rVV10 predicts that carbon monoxide in P213, No. 198 has an a-axis lattice constant of 5.427 Å, a theoretical density of 1.164 g/cc and a mean nearest-neighbor separation of 1.136 Å. In the lab, it shows a = 5.641 Å (cubic) and a density of 1.028 g/cm³ (α, 21 K).

r2SCAN gives B3PAsSb in P3m1 an a-axis lattice constant of 3.442 Å, a length of lattice vector c of 8.459 Å, a theoretical density of 4.976 g/cc, a mean nearest-neighbor separation of 2.048 Å, a distance from antimony to the closest atom in its first coordination shell of 2.171 Å and a longest Sb–neighbour distance in the first coordination sphere of 2.282 Å.

r2SCAN gives BaMg2PtSi in I4mm an a-axis lattice constant of 4.573 Å, a length of lattice vector c of 11.20 Å, a theoretical density of 5.798 g/cc and a mean nearest-neighbor separation of 2.775 Å.

r2SCAN gives Ga1 Mg3 N1 in Pm-3m, No. 221 an a-axis lattice constant of 4.260 Å, a theoretical density of 3.364 g/cc and a mean nearest-neighbor separation of 2.307 Å.

r2SCAN predicts that rock-salt SnSe in Fm-3m has an a-axis lattice constant of 6.022 Å, a theoretical density of 6.012 g/cc, a mean nearest-neighbor separation of 3.011 Å and an avg. distance from Sn to its 6 NNs of 3.011 Å. As measured, SnSe (Fm-3m) has a = 6.02 Å (halite, 298 K). As measured, SnSe (orthorhombic distorted rock salt, Pnma) has a density of 6.18 g/cm³ (300 K).

r²SCAN+rVV10 gives r-boron nitride (under uniaxial strain of +1% in the [11-20] direction) an a-axis lattice constant of 2.504 Å, a length of lattice vector c of 9.682 Å, a theoretical density of 2.337 g/cc, a mean nearest-neighbor separation of 1.445 Å, a distance from nitrogen to the closest atom in its first coordination shell of 1.445 Å and a longest N–neighbour distance in the first coordination sphere of 1.453 Å. When unstrained BN (r-BN, R3m) is measured, a = 2.504, c = 10.01 Å. When unstrained BN (rhombohedral, R3m) is measured, the density is 2.25 g/cm³.

r2SCAN predicts that B19 MoPt ((010) biaxial strain, ε = -0.8%) has an a-axis lattice constant of 4.440 Å, a length of lattice vector b of 2.742 Å, a length of lattice vector c of 4.915 Å, a theoretical density of 16.15 g/cc, a mean nearest-neighbor separation of 2.739 Å and a distance from platinum to the closest atom in its first coordination shell of 2.742 Å. Measurements on MoPt (Pmma) find a = 4.475, b = 2.729, c = 4.914 Å (on the paper's own axes). Measurements on unstrained MoPt (phase not stated) find a density of 15.7 g/cm³ (approximate).

PBEsol gives LaOs2Al2B in P4/mmm an a-axis lattice constant of 4.208 Å, a length of lattice vector c of 5.605 Å, a theoretical density of 9.775 g/cc and a mean nearest-neighbor separation of 2.371 Å. Measurements on it find a = 4.207, c = 5.634 Å (single crystal).

r2SCAN predicts that Cu2 Ni1 Sr1 in R3m, No. 160 has an a-axis lattice constant of 4.135 Å, a length of lattice vector c of 15.44 Å, a theoretical density of 5.958 g/cc and a mean nearest-neighbor separation of 2.520 Å.

r²SCAN+rVV10 gives TiSe2 in P63mc an a-axis lattice constant of 3.539 Å, a length of lattice vector c of 12.41 Å, a theoretical density of 5.079 g/cc and a mean nearest-neighbor separation of 2.549 Å. Measurements on TiSe2 (hexagonal, P-3m1) find a density of 5.26 g/cm³.

PBEsol gives MgSn5 in P-62m an a-axis lattice constant of 5.690 Å, a length of lattice vector c of 5.418 Å, a theoretical density of 6.754 g/cc, a mean nearest-neighbor separation of 3.248 Å and a longest Sn–neighbour distance in the first coordination sphere of 3.323 Å.

r2SCAN gives Al1 As1 In1 Sb1 in Pmm2, No. 25 (under uniaxial strain of +1.2% in the [010] direction) an a-axis lattice constant of 4.317 Å, a length of lattice vector b of 4.391 Å, a length of lattice vector c of 12.14 Å, a theoretical density of 4.883 g/cc, a mean nearest-neighbor separation of 2.623 Å and a distance from arsenic to the closest atom in its first coordination shell of 2.511 Å.

r2SCAN predicts that Pt2 Sc1 Zn1 in Fmmm, No. 69 has an a-axis lattice constant of 5.799 Å, a length of lattice vector b of 5.801 Å, a length of lattice vector c of 7.433 Å, a theoretical density of 13.30 g/cc, a mean nearest-neighbor separation of 2.767 Å and an avg. distance from Zn to its 12 NNs of 2.812 Å.

r2SCAN predicts that As1 Rb1 S2 in Cc, No. 9 ((010) biaxial strain, ε = +2%) has an a-axis lattice constant of 13.39 Å, a length of lattice vector b of 6.537 Å, a length of lattice vector c of 6.368 Å, a theoretical density of 2.803 g/cc, a mean nearest-neighbor separation of 2.482 Å and a distance from rubidium to the closest atom in its first coordination shell of 3.281 Å.

r2SCAN predicts that Ag3 Li1 Pd2 Y6 in I4mm, No. 107 has an a-axis lattice constant of 5.064 Å, a length of lattice vector c of 21.65 Å, a theoretical density of 6.441 g/cc and a mean nearest-neighbor separation of 3.051 Å.

HSE06 predicts that Ba4 Sr1 Te5 in I4/mmm, No. 139 has an a-axis lattice constant of 4.940 Å, a length of lattice vector c of 34.87 Å, a theoretical density of 4.977 g/cc and a mean nearest-neighbor separation of 3.446 Å.